Calculated properties

## Au8InSn2 (C2/m), (100) surface, 14.7 Å film
GGA-PBEsol results
remark: doubtful
density of states within about 0.2 eV of the Fermi level: 0.394 states/eV per atom

## Cu₂AuPd₅ (I4/mmm, No. 139)
vdW-DF-cx results
density of states within about 0.4 eV of the Fermi level: 0.904 states/eV per atom

## Sr₈Sb₅Te (I4̄, No. 82), point defect V_Sr[0] (site 1 of 2), 28-atom supercell, referenced to the pure elements
GAM results
remark: doubtful: it includes the strain energy of another functional's geometry
formation energy: 2.1 eV

## Sr6IrRh (Amm2), neutral Sr vacancy (site 3 of 4), 24-atom cell, from the pure elements
r²SCAN results
formation energy: 1.3 eV

## YbPtGe (Pnma), (010) surface, 8.7 Å film
HISS results
computed band gap: 0.0 eV
experiment: bulk YbPtGe (Pnma): band gap = 0 eV (a metal, no gap)

## MnV₂Ti (Immm, No. 71), (100) facet, t_film = 7.3 Å
GGA-PBEsol results
net magnetic moment: 0.4 μB per atom

## YSc4AlN6 (P2/m), neutral Al-on-Sc antisite (site 2 of 2), 24-atom cell
HSE results
computed widest gap near the Fermi level: 1.599 eV
computed gap between filled and empty levels: 1.599 eV

## 6H-Ta₂Ba₄O₉ (P6₃/m, No. 176), point defect P_O (4-fold site), 1-in-18 replacement
MACE-MPA-0 (machine-learned potential) results
substitution energy: 4.8 eV

## D022 Al₃Ta, point defect Sc_Ta, 1-in-9 replacement
HSE results
density of states within about 0.4 eV of the Fermi level: 0.165 states/eV per atom

## Pt2Pd (I4/mmm), (110) surface, 5.9 Å film
EAM (force field) results
surface energy: 2.1 J/m²

## CsCr5S8 (C2/m), Cl substituting for S (site 1 of 4), 12.5% Cl
r²SCAN results
remark: not the ground state
computed widest gap near the Fermi level: 0.417 eV
computed gap between filled and empty levels: 0.000 eV

## NbTa₄Ti₃C₄ (P3m1, No. 156), point defect Sc_Ti (site 1 of 3), 16.7% Sc substitution
GGA-PBEsol results
density of states within about 0.4 eV of the Fermi level: 0.688 states/eV per atom

## Sn₂BaCs₂Te₄ (C2/m, No. 12), point defect V_Sn[0], 27-site supercell
TPSSh results
computed widest gap near the Fermi level: 1.177 eV
net spin moment of the cell: 0.000 μB
largest spin moment on one atom: 0.003 μB

## Mg4Pt2Ga3 (C2/m), (110) surface, 8.1 Å film
r²SCAN results
surface energy: 1.2 J/m²

## HfPd (Cmcm), Zn substituting for Pd, 1 in 12
GGA-PBEsol results
substitution energy: 1.2 eV

## Ru2CuAl3 (Pmma)
r²SCAN+SOC results
volume: 13 Å³ per atom

## Ni₅MnP (P4/mmm, No. 123), point defect Cu_Ni (11-fold site), 1-in-20 replacement
GGA-PBEsol results
density of states within about 0.4 eV of the Fermi level: 0.563 states/eV per atom
spin polarisation near the Fermi level: 35.05 %
net spin moment of the cell: 17.6 μB
largest spin moment on one atom: 3.384 μB

## ScNa₃Br₆ (P3̄1c, No. 163), (0001) facet, t_film = 12.9 Å
HSE results
electron affinity: 3.4 eV

## Zn₄CdS₃Te₂ (Imm2, No. 44)
GGA-PBEsol results
volume: 24 Å³ per atom

## Al₆CoRh₂Ru₃ (Immm, No. 71), point defect Co_Ru[0] (site 2 of 2), 24-site supercell
HISS results
density of states within about 0.4 eV of the Fermi level: 0.183 states/eV per atom

## Al₂CaO₄ (P2₁/m, No. 11), point defect K_Ca, 1-in-4 replacement
PBEsol+D3(BJ) results
remark: doubtful: the moment doesn't fit the electron count, so bands are partly filled on this k-mesh
net spin moment of the cell: 0.866 μB
largest spin moment on one atom: 0.106 μB

## Sn₂RhCa (Cmcm, No. 63), (001) facet, t_film = 14.9 Å
HSE results
remark: doubtful: it includes the strain energy of another functional's geometry
surface energy: 1.0 J/m²

## Al2AsSb (P3m1), neutral As vacancy (site 1 of 2), 32-atom cell
r²SCAN results
mean outward shift of the defect site's first shell of neighbours: -0.191 Å
largest shift of a host atom: 0.755 Å

## Zn₂YbAs₂ (P3̄m1, No. 164), (112̄0) facet, t_film = 4.1 Å
PET-OMat-S (machine-learned potential) results
surface energy: 0.6 J/m²

## PtTe (P4₂/mmc, No. 131)
HSE results
remark: doubtful: it includes the strain energy of another functional's geometry
formation energy: -0.5 eV per atom

## GaAuNi₂ (P4/mmm, No. 123), point defect V_Au[0], 32-site supercell
r²SCAN results
mean outward shift of the defect site's first shell of neighbours: -0.090 Å
largest shift of a host atom: 0.122 Å

## Y3PdNiCuAl3 (P3), neutral Pd-on-Al antisite, 27-atom cell
r²SCAN+rVV10 results
density of states within about 0.4 eV of the Fermi level: 0.649 states/eV per atom

## MoZrN (P4/nmm, No. 129), (100) facet, t_film = 4.8 Å
LDA results
density of states within about 0.2 eV of the Fermi level: 1.030 states/eV per atom

## WPt5Zn4 (P4/mmm), (101) surface, 11.0 Å film
GGA-PBEsol results
work function: 4.7 eV

## Al₃Pd₂PtZr₃ (P31m, No. 157), point defect Au_Pd, 1-in-6 replacement
GGA-PBEsol results
substitution energy: 0.1 eV

## RhMg₄Ca (Pmma, No. 51), point defect Mg_Rh[0], 24-atom supercell, referenced to the pure elements
r²SCAN results
remark: doubtful
formation energy: 2.1 eV

## Mo₂Si₅C₇ (R3m, No. 160), point defect P_Si (site 4 of 5), 5% P substitution
HISS results
density of states within about 0.4 eV of the Fermi level: 0.171 states/eV per atom